{"formula": "RuO2", "sg": "P42/mnm", "xc": "PBEsol", "average volume per atom [Å3/atom]": 10.3, "measured": "volume = 10.46 Å³/atom (diffraction)"}
{"formula": "MnMoCo2Ni4", "sg": "P4/mmm", "case": "1 + 1 superlattice", "xc": "PBEsol", "near-Fermi-level density of states (DOS, window half-width ≈ 0.4 eV) [states/eV per atom]": 0.999, "DOS spin polarization near EF [%]": 7.27, "highest spin moment of any atom [Bohr magnetons]": 3.096, "MAE per atom (> 0 for easy axis) [meV/atom]": 0.003, "MAE density (easy axis if positive) [MJ/m³]": 0.050, "orbital magnetic moment μL of the most magnetic species [Bohr magnetons]": 0.022}
{"formula": "ordered GaSe0.5S0.5", "sg": "P63mc, hexagonal", "xc": "optPBE-vdW", "remark": "doubtful: it includes the strain energy of another functional's geometry", "E_f [eV/atom]": -0.65}
{"formula": "HfZr2Pt3", "sg": "Immm", "xc": "vdW-DF2", "calculated bandgap [eV]": 0.00}
{"formula": "Bi2Se2ICl", "sg": "P3m1", "case": "1 + 1 superlattice", "xc": "r2SCAN+D3(BJ)", "conduction-band effective mass [m_e]": 0.37}
{"formula": "HfWS4", "sg": "Cmm2, orthorhombic", "xc": "LDA", "remark": "doubtful: it includes the strain energy of another functional's geometry", "E_f [eV/atom]": -1.15}
{"formula": "Ni3Co3Ir2", "sg": "Pmn21, orthorhombic", "case": "superlattice, 2/2 stacking", "xc": "SevenNet-0 (machine-learned potential)", "average volume per atom [Å3/atom]": 11.8}
{"formula": "FrZnAs", "sg": "P-6m2", "xc": "PET-MAD-S 1.6 (machine-learned potential)", "average volume per atom [Å3/atom]": 32.2}
{"formula": "RhNiY2", "sg": "Pmma, orthorhombic", "case": "superlattice, 1/1 stacking", "xc": "HSE06", "E_f [eV/atom]": -0.65}
{"formula": "AuPO2", "sg": "Pm, monoclinic", "xc": "rev-vdW-DF2", "E_f [eV/atom]": -1.18}
{"formula": "ordered ScTe0.5Se0.5", "sg": "R3m, rhombohedral", "xc": "r2SCAN", "average volume per atom [Å3/atom]": 22.8}
{"formula": "NiAs-type magnesium telluride", "xc": "SG4", "average volume per atom [Å3/atom]": 25.5, "measured": "MgTe (P63mc): volume = 32.42 Å³/atom (diffraction)"}
{"formula": "Zn2IrRuMg2", "sg": "Cm, monoclinic", "case": "superlattice, 2/2 stacking", "xc": "PET-OMat-S (machine-learned potential)", "E_f [eV/atom]": -0.15}
{"formula": "AlMgGa2Zn4", "sg": "C2/m, monoclinic", "case": "superlattice, 1/1 stacking", "xc": "HSE06", "average volume per atom [Å3/atom]": 16.7}
{"formula": "hcp Al", "sg": "P63/mmc", "xc": "EAM (force field)", "bulk elastic modulus [GPa]": 81, "measured": "Al (Fm-3m): bulk modulus = 75 GPa (adiabatic)"}
{"formula": "Ga4Co6FeMn", "sg": "Cmmm, orthorhombic", "case": "superlattice, 1/1 stacking", "xc": "WC", "remark": "doubtful: it includes the strain energy of another functional's geometry", "E_f [eV/atom]": -0.21}
{"formula": "CuMoTi2", "sg": "P4/mmm, tetragonal", "xc": "PET-OMat-S (machine-learned potential)", "E_f [eV/atom]": -0.14}
{"formula": "SnPbSe2", "case": "two-dimensional (2D) nanosheet, bilayer, one layer rotated by 180°, Pb over deeper-lying Se", "xc": "HISS", "remark": "doubtful", "electron work function [eV]": 5.70}
{"formula": "germanium diselenide", "sg": "I-42d, tetragonal", "xc": "PBEsol", "E_onset (α = 10 μm⁻¹) [eV]": 1.986, "reflectance (589 nm) [%]": 39.81, "refractive index at 589 nm": 4.178, "Im(ñ) at 589 nm": 0.975, "refractive index at 193 nm": 1.860, "Im(ñ) at 193 nm": 2.024, "measured": "GeSe2 (phase not stated): refractive index = 2.65 (at 589 nm, least principal value)"}
{"formula": "Ni3Sr", "sg": "R-3m, rhombohedral", "xc": "PBEsol", "mass per unit volume [g/cc]": 6.218, "average nearest-neighbor distance [Å]": 2.454, "length of lattice vector a [Å]": 4.017, "c [Å]": 15.12, "mean interatomic distance between strontium and its 2 nearest neighbouring atoms [Å]": 2.805}
{"formula": "Cu4SmLaMg2", "sg": "P-3m1, trigonal", "case": "superlattice, 2/2 stacking", "xc": "PBEsol", "E_f [eV/atom]": -0.11}
{"formula": "Mo2NbTaC2", "sg": "P3m1, trigonal", "xc": "TPSS", "near-Fermi-level density of states (DOS, window half-width ≈ 0.4 eV) [states/eV per atom]": 0.377}
{"formula": "ordered Cd0.5Hg0.5S", "sg": "P4/mmm, tetragonal", "case": "superlattice, 3/3 stacking", "xc": "CHGNet 0.3.0 (machine-learned potential)", "remark": "doubtful: it relaxed to a cell whose proportions differ from the given one's by over 8%", "average volume per atom [Å3/atom]": 22.3}
{"formula": "InKSb", "sg": "C2/m, monoclinic", "xc": "LDA", "remark": "doubtful: it includes the strain energy of another functional's geometry", "E_f [eV/atom]": -0.37}